crystal	space group	system	method	cell volume per atom [A^3/atom]	observed
alpha-FeO4S	-	-	HSE06	11.8	FeO4S (Pnma): volume = 11.81 Å³/atom (293 K, diffraction)
tetragonal BaGaKTe5	I4/mcm, #140	-	r²SCAN+rVV10	32.4	-
trigonal Cl6Cu3Mo	P31m, #157	-	r²SCAN+rVV10	21.4	-
Mn2Fe2GeP	P-6	-	r2SCAN	12.1	-
RuVTe	F-43m	-	r2SCAN	18.4	-
orthorhombic AlNiPd8	Cmmm, #65	-	PBE	14.7	-
monoclinic CuMnTe2Tl	Cc, #9	-	r2SCAN	28.0	-
orthorhombic FeGa2NiZr2	Pmn2_1, #31	-	PBE	15.9	-
orthorhombic CrHO2Sr	Pmma, #51	-	PBE	11.3	-
tetragonal AuCl6CuRb2	I4/mmm, #139	-	r²SCAN+rVV10	25.6	-
tetragonal FO5RbRu2	I4_1md, #109	-	HSE06	14.5	-
cubic Ba2LaO6U	Fm-3m, #225	-	r²SCAN+U	18.2	-
Li3Mn2As2	P4mm	-	r2SCAN	15.7	-
LuIr2Al	Fm-3m	no spin	r2SCAN	16.0	-
AgBiTe2	P3m1	-	PBEsol	30.6	AgBiTe2 (P-3m1): volume = 29.89 Å³/atom (diffraction)
U3As2N3	P3m1	-	r2SCAN	17.2	-
orthorhombic Be4Cl2O7Si2	Cmc2_1, #36	-	HSE06	11.5	-
Ti5Hg3Ga	P63/mcm	-	PBE	18.2	-
Ba2IrSi5	Amm2	-	r2SCAN	21.6	-
tetragonal Ba2O5W	P4mm, #99	-	r2SCAN	17.8	-
tetragonal CsFe2P2	I4/mmm, #139	-	r²SCAN+rVV10	21.5	-
tetragonal HfPtRh	P4/nmm, #129	-	r2SCAN	16.7	-
LiNbN2	P2/c	-	r²SCAN+rVV10	10.4	-
rhombohedral Co11Ni6Y2	R-3m, #166	-	r2SCAN	12.5	-
orthorhombic NO4PV2	Fdd2, #43	-	r²SCAN+rVV10	11.2	-
Zr4Nb8N3	P4/mmm	-	r2SCAN	16.1	-
monoclinic AlCa3N3	C2/m, #12	-	r2SCAN	14.4	-
RbFe2Cl2F5	P4/mbm	-	r²SCAN+rVV10	17.9	-
trigonal Al6CoCu3	P3m1, #156	-	r2SCAN	14.2	-
orthorhombic AlF5Sr	Cmcm, #63	-	r2SCAN	13.1	AlF5Sr (P21/c): volume = 12.76 Å³/atom (295 K, diffraction)
rhombohedral Cu3O12Pb4Ru	R3, #146	-	r2SCAN	12.4	-
orthorhombic MgSnSr	Pnma, #62	-	HSE06	29.6	volume = 29.35 Å³/atom (diffraction)